First-principles data

compound & space group & case & theory & result & measured \\
\hline
Al2BiLaO6 & R32 & - & PBE & lattice constant a 5.423 Å; lattice constant c 13.16 Å; density 7.396 g/cm³; mean distance to the nearest neighbour 2.031 Å; shortest distance from O to its first shell of neighbours 1.926 Å; longest distance from O to its first shell of neighbours 1.939 Å & - \\
HfZr2N3 & C2/m & - & r2SCAN & lattice constant a 14.07 Å; lattice constant b 3.220 Å; lattice constant c 6.463 Å; density 9.385 g/cm³; mean distance to the nearest neighbour 2.252 Å; β of the conventional cell 103.2 ° & - \\
CsFeS2O8 & P-3m1 & - & PBE+U & lattice constant a 5.199 Å; lattice constant c 8.733 Å & - \\
α-Sr3P2O8 & R-3m & +2% uniaxial strain along [11-20] & r2SCAN & lattice constant a 5.391 Å; lattice constant c 19.76 Å; density 4.475 g/cm³; mean distance to the nearest neighbour 1.757 Å; shortest distance from Sr to its first shell of neighbours 2.431 Å; longest distance from Sr to its first shell of neighbours 2.800 Å & unstrained Sr3P2O8 (trigonal, R-3m): density = 4.53 g/cm³; unstrained Sr3P2O8 (R-3m): a = 5.388, c = 19.786 Å (300 K, diffraction) \\